Calculated properties

We ran r2SCAN meta-GGA on Mg2CdSe3(21-32) [P-3m1] and found that its surface energy σ is 0.54 J m-2.
We ran r2SCAN+rVV10 on CsLa8Au2Sn2As5Te2 [R-3m] and found that its surface energy γ of the lowest-energy face in its most stable termination is 0.46 J m-2 and its work function of the most stable termination of the lowest-energy surface is 0.99 eV.
We ran r2SCAN+U, quasi-harmonic to first order on CuAl3O6 [C2] and found that its average linear thermal expansion coefficient at 300 K (r2SCAN+U) is 6.1 ×10⁻⁶ K⁻¹, its mean αL (r²SCAN+U, 300–1000 K) is 8.2 ×10⁻⁶ K⁻¹, its average Grüneisen parameter at 300 K (r2SCAN+U) is 1.34 and its αK_T at 300 K from r²SCAN+U is 4.26 MPa/K.
When In2O3 [Pna2_1] is calculated with r2SCAN+rVV10, the K0 is 141 GPa. When In2O3 (Ia-3) is measured, the bulk modulus is 184 GPa (powder, synchrotron XRD in diamond anvil cell at room temperature).